Calculated properties

At the LDA level, MnFeAl2 (space group I-4m2) shows a total magnetic moment per atom of 1.05 μB per atom. Experimentally, MnFeAl2 (alloy, Pm-3m) has a saturation moment per atom of 0.44 μB (2 K, SQUID).

According to r²SCAN, Cu4MoSO10 (space group Cm, no. 8) has an average distance from Mo to its 4 nearest neighbors of 1.773 Å and an average distance from S to its 4 nearest neighbors of 1.486 Å.

At the r²SCAN level, Ta4CuTe4Se4 (space group I-4m2, no. 119) shows a DOS within ~0.4 eV of E_F of 0.658 states/eV per atom.

According to r²SCAN, Mn substituting for Al in MgAl2O4 spinel (space group Fd-3m) (1 in 16) has a total spin magnetic moment of the cell of 4 μB and a largest atomic spin magnetic moment of 3.706 μB.

According to GGA-PBEsol, a (110) slab of Cu2SiSeTe2 (space group Cmc2_1, no. 36) (12.1 Å film) has an E_vac − E_VBM of 4.82 eV.

At the r²SCAN level, a neutral missing germanium atom (V_Ge) in lanthanum rhodium germanide La2Rh3Ge (space group R-3m, no. 166) (24-atom cell, from the pure elements) shows a defect formation enthalpy ΔH_f of 2.92 eV.

At the HSE level, a (110) slab of intermetallic RuCoCuAl (space group F-43m, no. 216) (8.2 Å film) shows a calculated E_g of 0.00 eV.

At the MACE-MPA-0 (machine-learned potential) level, a neutral Sb vacancy (next to 1 Al and 3 In) in In5Al2As4Sb3 (space group Cm) (28-atom cell, from the pure elements) shows a defect formation enthalpy ΔH_f of 1.87 eV.

At the GGA-PBEsol level, a (100) slab of intermetallic Pt4Cu3 (space group I4/mmm, no. 139) (6.8 Å film) shows a surface energy γ of 2.06 J/m2.

According to r²SCAN, ordered PbS0.75Te0.25 (space group Amm2, no. 38) has a calculated largest E_g near the Fermi energy of 0.688 eV and a calculated ε(lowest unoccupied) − ε(highest occupied) of 0.688 eV.

At the LDA level, intermetallic TiNbMoAl2 (space group P-1, no. 2) shows a DOS within ~0.4 eV of E_F of 0.746 states/eV per atom.

According to HSE, ordered NbMo0.5W2.5 (space group Immm, no. 71) has a volume per atom of 16.2 A^3/atom.

At the MS-PBEl level, a (110) film of intermetallic ZrAu2Ga (about 9 Å thick, with Ag for the outermost Au) shows a DOS within ~0.2 eV of E_F of 0.595 states/eV per atom.

According to PET-OMAD-S (machine-learned potential), a (111) slab of body-centered cubic strontium (10.8 Å film) has a surface energy γ of 0.39 J/m2.

At the HSE level, germanium replacing molybdenum (Ge_Mo) in A15 Mo3Al (space group Pm-3n, no. 223) (1 in 24) shows a DOS within ~0.4 eV of E_F of 0.371 states/eV per atom.

According to r²SCAN, aluminum replacing indium (Al_In) (site 1 of 3) in ordered Sc0.2In0.6Ga0.2N (space group R3m, no. 160) (1 in 9) has a cell parameter a of 3.419 Å, a cell parameter along the c axis of 41.81 Å, a ⟨d_NN⟩ (dopant site, 4-fold coordination) of 1.913 Å and a lattice volume change on a per-atom basis of -2.758 %.

According to GGA-PBEsol, a (101) slab of K2SCl4Br2 (space group I4/m, no. 87) (22.7 Å film) has an E_vac − E_CBM of 4.43 eV.

According to HSE12s, a (11-20) slab of PbHfO3 (lead hafnium oxide) (space group R-3, no. 148) (11.3 Å film) has an E_vac − E_CBM of 2.25 eV.

At the HSE level, silicon replacing gallium (Si_Ga) (site 3 of 4) in In3Ga4P5As2 (space group R3m, no. 160) (1 in 12) (remark: doubtful: it includes the strain energy of another functional's geometry) shows a substitution energy of 1.81 eV.

According to HSE, silicon replacing aluminum (Si_Al) (site 2 of 5) in ordered In0.375Al0.625P0.125As0.875 (space group Cm, no. 8) (1 in 15) (remark: doubtful) has a calculated largest E_g near the Fermi energy of 1.003 eV.

At the PBE0 level, a neutral As-on-Al antisite (site 8 of 8) in Al8PAs5Sb2 (space group Cm) (48-atom cell) shows a calculated largest E_g near the Fermi energy of 1.324 eV and a calculated ε(lowest unoccupied) − ε(highest occupied) of 1.324 eV.

At the MACE-MPA-0 (machine-learned potential) level, Zr substituting for Co in Co2FeSi (space group Fm-3m) (1 in 16) shows a substitution energy of 1.27 eV.

According to vdW-DF-cx, a (010) slab of beta-SrHN (9.7 Å film) has an E_vac − E_CBM of 2.03 eV.

At the r²SCAN+D3(BJ) level, P substituting for S (next to 2 Hf and 1 V) in Hf2ZrVS8 (space group P2/m) (1 in 16) shows a DOS within ~0.4 eV of E_F of 0.152 states/eV per atom, a spin polarization around the Fermi energy of 50.15 %, a total spin magnetic moment of the cell of 1.004 μB and a largest atomic spin magnetic moment of 1.135 μB.

At the r²SCAN+rVV10 level, Sb10Se3 (space group R-3m, no. 166) shows a DOS within ~0.4 eV of E_F of 0.145 states/eV per atom.

According to r²SCAN+SOC, a neutral magnesium-on-platinum antisite defect (Mg_Pt) (site 3 of 5) in intermetallic Mg3ScPt12 (space group P4/mmm, no. 123) (32-atom cell) has a DOS within ~0.4 eV of E_F of 0.678 states/eV per atom.

According to GGA-PBEsol, a (100) slab of intermetallic Ta6Nb (space group C2/m, no. 12) (15.4 Å film) has a surface energy γ of 2.82 J/m2.

At the r²SCAN level, Heusler Co2MnGa (space group Fm-3m, no. 225) shows a DOS within ~0.4 eV of E_F of 0.785 states/eV per atom, a spin polarization around the Fermi energy of 10.19 % and a largest atomic spin magnetic moment of 3.003 μB. Measurements on Co2MnGa (Fm-3m) find an ordered moment of 3 μB (L21, for Mn).

At the GGA-PBEsol level, magnesium replacing zinc (Mg_Zn) (site 1 of 6) in silver zinc indium sulfide AgZn3InS5 (space group P1, no. 1) (1 in 12) shows a substitution energy of -1.17 eV.

At the HSE level, a (101) slab of lanthanum titanium nitride La3Ti2N6 (space group I4/mmm, no. 139) (11.6 Å film) shows a calculated E_g of 0.00 eV.

According to PET-OMat-S (machine-learned potential), a neutral Zr-on-Al antisite in Zr3IrRhNiAl3 (space group P3) (27-atom cell, from the pure elements) has a defect formation enthalpy ΔH_f of 1.25 eV.

According to GGA-PBEsol, a (110) slab of rubidium cobalt nickel sulfide Rb2Co2NiS4 (space group Fmmm, no. 69) (7.3 Å film) has a surface energy γ of 0.89 J/m2.